Computed values

We ran r2SCAN meta-GGA on tetragonal ordered Ta₀.₇₅Nb₀.₂₅Ru [I4/mmm, tetragonal] (uniaxial [110] strain of -1.6%) and found that its DOS near E_F (about ±0.2 eV) is 0.754 states/eV per atom, its E_strain is 4.784 meV per atom and its σ (uniaxial, tension positive) is -5.949 GPa. We ran DFT-LDA on cubic Ag₄CuIn [F-43m, cubic] and found that its V/N is 17 A^3/atom. We ran DFT (PBEsol) on NaZnSeH [R-3m] and found that its E_f is -0.6 eV per atom. We ran EAM (force field) on orthorhombic Co₄Cu₃Ni [Immm, orthorhombic] and found that its bulk modulus B is 157 GPa. We ran r2SCAN+D3(BJ) on trigonal ordered InSe₀.₅S₀.₅ [P-3m1, trigonal] and found that its E_f is -0.7 eV per atom. When cubic Mg₂RuH₆ [Fm-3m, cubic] is calculated with WC, the V/N is 8 A^3/atom. We ran DFT (PBEsol) on tetragonal Sc₅Co₄Pd [P4/mmm, tetragonal] (-2% (001) biaxial strain) (remark: doubtful) and found that its E_strain is 8.528 meV per atom. We ran DFT (PBEsol) on monoclinic TiCo₅ [Cm, monoclinic] and found that its lowest q = 0 optical phonon frequency ν_opt (minus sign if imaginary) is 115.7 cm-1. When Tl2SCl4Br2 [I4/mmm] (on the lattice of Cs2SCl4Br2) is calculated with HSE06 hybrid DFT, the calculated band gap is 2.7 eV. When CaFeGe2 [Cmcm] is calculated with mBEEF, the total magnetic moment per atom is 0.0 μ_B/atom. We ran r2SCAN meta-GGA on YCoZn4 [F-43m] (at 7.5 GPa) and found that its calculated lowest direct band-gap energy E_dir is 0.822 eV. When triclinic C₅H₄N₂O₃Se₂ [P-1, triclinic] is calculated with HSE06+D3, the calculated lowest direct band-gap energy E_dir is 3.355 eV. We ran EAM (force field) on rhombohedral Co₄Pd [R-3m, rhombohedral] (remark: without LO-TO splitting) and found that its highest optical phonon frequency at Γ is 298 cm-1. We ran vdW-DF on hexagonal CdSnSeTe [P6₃mc, hexagonal] (remark: doubtful: it includes the strain energy of another functional's geometry) and found that its E_f is -0.3 eV per atom. We ran r2SCAN meta-GGA on BaLaAgS3 [Cmcm] and found that its E_f is -2.0 eV per atom. When Mg2CdHg2Te5 [C2221] is calculated with PET-OMAD-S (machine-learned potential), the Γ-point frequency of the computational cell's topmost phonon branch is 265.9 cm-1 and the energy relative to the C222 ordering is 0.006 meV per atom. We ran r2SCAN meta-GGA on HfTi3C3Si [R3m] and found that its V/N is 12 A^3/atom. When orthorhombic Au₃PSe₄ [Pmn2₁, orthorhombic] is calculated with HSE06 hybrid DFT, the m_e* is 0.36 m_e. We ran DFT (PBEsol) on 6H-SiC (starting from the P63mc structure) (remark: without LO-TO splitting) and found that its highest optical phonon frequency at Γ is 933 cm-1. In experiments on SiC (3-layer polytype, F-43m), the highest zone-centre phonon is 795 cm⁻¹ (Raman). When C14H4Te12 [P-1] (at 3 GPa) is calculated with r2SCAN+rVV10, the DOS near E_F (about ±0.4 eV) is 0.097 states/eV per atom. When La3CoO [Pm-3m] is calculated with r2SCAN meta-GGA, the V/N is 25 A^3/atom. When orthorhombic ordered LaAs₀.₅Sb₀.₅ [Imma, orthorhombic] is calculated with HSE06 hybrid DFT (remark: doubtful: it includes the strain energy of another functional's geometry), the energy relative to the R-3m ordering is 15.68 meV per atom. When Nb4Ta3Mo2 [P-3m1] (at 4 GPa) is calculated with HSE06 hybrid DFT, the calculated band gap is 0.0 eV. When tetragonal BaPtCdGa₂ [I-4m2, tetragonal] (uniaxial [110] strain of -2.25%) is calculated with r2SCAN meta-GGA, the DOS near E_F (about ±0.2 eV) is 0.616 states/eV per atom, the E_strain is 1.365 meV per atom and the σ (uniaxial, tension positive) is -0.922 GPa. When tetragonal CSe₂ [P4₂/mnm, tetragonal] is calculated with rVV10, the V/N is 29 A^3/atom. When tetragonal SrVO₂H [P4/mmm, tetragonal] is calculated with rSCAN (remark: doubtful: it includes the strain energy of another functional's geometry), the E_f is -2.3 eV per atom. We ran MACE-MPA-0 (machine-learned potential) on tetragonal Ta₃Co₂Cu [P4/mmm, tetragonal] and found that its elastic stiffness coefficient c44 is 80.94 GPa, its isotropic Poisson ratio (VRH) is 0.368, its polycrystalline longitudinal sound velocity is 4.258 km/s, its shear sound speed (polycrystalline) is 1.944 km/s and its Debye temperature from elastic constants is 267.8 K. We ran DFT-LDA on tetragonal VMnAl₂ [P4/mmm, tetragonal] (-1.5% (001) biaxial strain) and found that its V/N is 13 A^3/atom. When orthorhombic Zr₃Ni₄Si₃Ge [Imm2, orthorhombic] (-1% (001) biaxial strain) is calculated with v2-sregTM, the DOS near E_F (about ±0.4 eV) is 0.404 states/eV per atom. We ran MACE-MPA-0 (machine-learned potential) on monoclinic Sr₂CaIrS₆ [P2₁/c, monoclinic] and found that its E_f is -1.2 eV per atom. We ran r2SCAN+rVV10 on Ba3MnSb2O6 [P-3m1] and found that its total magnetic moment per atom is 0.4 μ_B/atom. We ran r2SCAN meta-GGA on monoclinic BaPbAl₄O₈ [Pm, monoclinic] and found that its lattice constant a is 5.132 Å, its length of lattice vector b is 8.604 Å, its unit cell dimension c is 5.284 Å, its theoretical density is 4.724 g/cm³, its nearest-neighbor distance averaged over all atoms is 1.856 Å and its lattice angle β of the conventional cell is 119.0 °.